DFT results

compound & space group & case & method & volume [Å³ per atom] & measured \\
\hline
bcc Ca & - & - & PET-OMAD-S (machine-learned potential) & 40 & Ca (Fm-3m): volume = 43.93 Å³/atom (298 K, diffraction) \\
Heusler TmAg₂In & - & - & GGA-PBEsol & 20 & volume = 20.24 Å³/atom (diffraction) \\
CdZnNbVO7 & P1 & -2% biaxial strain in the (001) plane & GGA-PBE & 14 & - \\
tetragonal SiO₂ & I4/mmm & at 3 GPa & SevenNet-0 (machine-learned potential) & 17 & SiO2 (P3221) at ambient pressure: volume = 12.55 Å³/atom (diffraction) \\
tetragonal Fe₄CoB₂P & I4/mcm & - & GGA-PBE & 9 & - \\
monoclinic Os₃NiSb₃As₅ & Pm & -3% biaxial strain in the (001) plane & GGA-PBE & 18 & - \\
NbOCl3 & P42/mnm & at 1.5 GPa & PET-MAD-S 1.6+D3(BJ) (machine-learned potential) & 21 & NbOCl3 (P42/mnm) at ambient pressure: volume = 23.40 Å³/atom (diffraction) \\
tetragonal K₂CaH₂Br₂ & P4/mmm & - & MACE-MPA-0+D3(BJ) (machine-learned potential) & 27 & - \\